Simulation summary

| Compound | Symmetry | Case | Theory | Remark | Result | measured |
|---|---|---|---|---|---|---|
| SnPbS2 | #123 | - | MACE-MPA-0 (machine-learned potential) | - | volume 26.2 Å³ per atom | - |
| CdSc2SnO6 | #187 | - | r2SCAN+D3(BJ)-ATM | - | volume 13.1 Å³ per atom | - |
| Pt4Ni4Ge3Si5 | #6 | +3.6% uniaxial strain along [010] | GGA-PBEsol | - | lattice constant a 5.336 Å; lattice constant b 3.626 Å; lattice constant c 11.56 Å; density 10.20 g/cm³; mean distance to the nearest neighbour 2.358 Å; shortest distance from Ni to its first shell of neighbours 2.294 Å | - |
| GePN3 | #38 | on the lattice of SnPN3 | PBE0@PBE | - | computed smallest direct gap 2.432 eV | - |
| Li2AgIn | #216 | - | GGA-PBEsol | - | volume 17.0 Å³ per atom | volume = 17.74 Å³/atom (diffraction) |
| CdHg4ZnTe6 | #8 | - | GGA-PBEsol | - | lowest optical phonon at the zone centre (negative if imaginary) 22.37 cm⁻¹ | - |
| LuPdGe | #186 | - | AM05 | - | density of states within about 0.2 eV of the Fermi level 0.560 states/eV per atom | - |
| Mo3FeN4 | P2/m | -1.5% uniaxial strain along [010] | MACE-MPA-0 (machine-learned potential) | - | volume 9.5 Å³ per atom | - |
| SrCaMn2O6 | #123 | - | GGA-PBEsol | not the ground state; doubtful | density of states within about 0.2 eV of the Fermi level 0.255 states/eV per atom; spin polarisation near the Fermi level 97.88 % | - |
| LiInO2 | P4/nmm | -1.5% biaxial strain in the (001) plane | PBE+D3(BJ) | doubtful | computed smallest direct gap 1.205 eV | - |
| Ba10P5ClBr4 | #166 | - | AM05 | doubtful: it includes the strain energy of another functional's geometry | formation energy -1.75 eV per atom | - |
| LuAlSi2O7 | #15 | - | r²SCAN | - | mean distance from the Al site to its 6 nearest neighbours 2.051 Å | - |